Formula	Symmetry	Case	measured	Functional	Remark	Result
C5 Hf2 Nb2 Ti1	I4mm	under 8 GPa	-	SCAN	-	density of states N(E) averaged over approximately EF ± 0.2 eV 0.253 states/eV per atom
Rh1 Ru1	C2/m	-	-	GGA-PBE	-	density of states N(E) averaged over approximately EF ± 0.2 eV 1.135 states/eV per atom; average Fermi velocity 5.111 10⁵ m/s
VOCl	Pmmn	-1.6% biaxial strain in the (001) plane	VOCl (Pmmn): ordered moment = 1.3 μB (for V, roughly, at 2 K, by neutron diffraction, on a powder)	rev-vdW-DF2	-	density of states N(E) averaged over approximately EF ± 0.2 eV 0.816 states/eV per atom; spin polarisation of the electronic states near the Fermi level 100 %; maximum spin magnetic moment on a single atom 1.868 Bohr magnetons; energy difference ΔE with respect to the unstrained lattice 4.654 meV/atom; average in-plane normal stress (+ tensile, − compressive) -2.828 GPa
WMoGe2Si2	Amm2	+1% biaxial strain in the (001) plane	-	LDA	doubtful	density of states N(E) averaged over approximately EF ± 0.2 eV 0.135 states/eV per atom
Ge1 Si1 Ti1	C2/c	-0.8% biaxial strain parallel to (001)	-	BLYP	-	density of states N(E) averaged over approximately EF ± 0.2 eV 0.379 states/eV per atom; energy difference ΔE with respect to the unstrained lattice 1.358 meV/atom; average in-plane normal stress (+ tensile, − compressive) -1.742 GPa
Na2 S4 W1 Zr1	P-6m2	+1.5% biaxial strain parallel to (11-20)	-	SCAN	-	density of states N(E) averaged over approximately EF ± 0.2 eV 0.570 states/eV per atom
MnP-type NiSi	Pnma	-	-	AM05	-	density of states N(E) averaged over approximately EF ± 0.2 eV 0.241 states/eV per atom
Mo2 Nb1	Fmmm	-	-	LDA	-	density of states N(E) averaged over approximately EF ± 0.2 eV 0.554 states/eV per atom; average Fermi velocity 7.577 10⁵ m/s
Mn1 Mo1 Ti2	P2/m	-	-	GGA-PBE	-	density of states N(E) averaged over approximately EF ± 0.2 eV 1.218 states/eV per atom; average Fermi velocity 3.285 10⁵ m/s
Ag2CuNbO4	P-6m2	-	-	AM05	doubtful	density of states N(E) averaged over approximately EF ± 0.2 eV 0.303 states/eV per atom
Cd1 Pb1 Se2	P-6m2	-	-	PBE+D3(BJ)	doubtful	density of states N(E) averaged over approximately EF ± 0.2 eV 0.038 states/eV per atom
WMoN2	P3m1	+1.5% biaxial strain in the (10-10) plane	-	r²SCAN	doubtful: the average over energy may be far from the value at the Fermi level itself, and can even change the other way	density of states N(E) averaged over approximately EF ± 0.2 eV 0.665 states/eV per atom
CuFeSe2	P-42m	-	-	GGA-PBEsol	not the ground state	density of states N(E) averaged over approximately EF ± 0.2 eV 0.920 states/eV per atom; spin polarisation of the electronic states near the Fermi level -16.81 %; maximum spin magnetic moment on a single atom 2.167 Bohr magnetons; energy relative to the R-3m phase -46.88 meV/atom
N2 Nb1 Ti1	P-6m2	under 4 GPa	-	r2SCAN+rVV10	-	density of states N(E) averaged over approximately EF ± 0.2 eV 0.448 states/eV per atom; average Fermi velocity 3.701 10⁵ m/s
Ag4 Ca1 P1 Sb1	R3m	at the lattice parameters of SrAg4PSb	-	GGA-PBE	-	density of states N(E) averaged over approximately EF ± 0.2 eV 0.156 states/eV per atom
Cr1 O3 Sn1	R3	-	-	GGA-PBE	not the ground state	density of states N(E) averaged over approximately EF ± 0.2 eV 0.473 states/eV per atom; maximum spin magnetic moment on a single atom 2.379 Bohr magnetons
α-NiS	-	+1.2% biaxial strain parallel to (0001)	-	GGA-PBEsol	-	density of states N(E) averaged over approximately EF ± 0.2 eV 0.634 states/eV per atom; average Fermi velocity 3.648 10⁵ m/s; energy difference ΔE with respect to the unstrained lattice 2.720 meV/atom; average in-plane normal stress (+ tensile, − compressive) 2.979 GPa
O5 Ti1 W1	Amm2	uniaxially strained by +1.6% along [010]	-	LDA	-	density of states N(E) averaged over approximately EF ± 0.2 eV 0.086 states/eV per atom; energy difference ΔE with respect to the unstrained lattice 3.118 meV/atom; uniaxial normal stress (compression negative) 5.275 GPa
Ga1 In1 Sb2	P3m1	-	-	PBE+D3	-	density of states N(E) averaged over approximately EF ± 0.2 eV 0.020 states/eV per atom
Cr2 Fe1 N1 Ru1	P4/mmm	+1% biaxial strain parallel to (110)	-	optB88-vdW	-	density of states N(E) averaged over approximately EF ± 0.2 eV 1.231 states/eV per atom
B82 Ni2In	-	under 4.5 GPa	-	GGA-PBEsol	doubtful: the average over energy may be far from the value at the Fermi level itself, and can even change the other way	density of states N(E) averaged over approximately EF ± 0.2 eV 0.657 states/eV per atom
C3 Cr1 Ta2	Immm	-	-	GGA-PBE	-	density of states N(E) averaged over approximately EF ± 0.2 eV 0.296 states/eV per atom; spin polarisation of the electronic states near the Fermi level 6.20 %; maximum spin magnetic moment on a single atom 2.251 Bohr magnetons
Mo2 Ta1	Fmmm	ε_biax = +1.5% in the (001) plane, all other strains zero	-	LDA	-	density of states N(E) averaged over approximately EF ± 0.2 eV 0.553 states/eV per atom
Cu1 S1 Se1 V1	Pmm2	-	-	GGA-PBEsol	-	density of states N(E) averaged over approximately EF ± 0.2 eV 0.412 states/eV per atom; average Fermi velocity 2.542 10⁵ m/s; spin polarisation of the electronic states near the Fermi level 99.76 %; maximum spin magnetic moment on a single atom 1.817 Bohr magnetons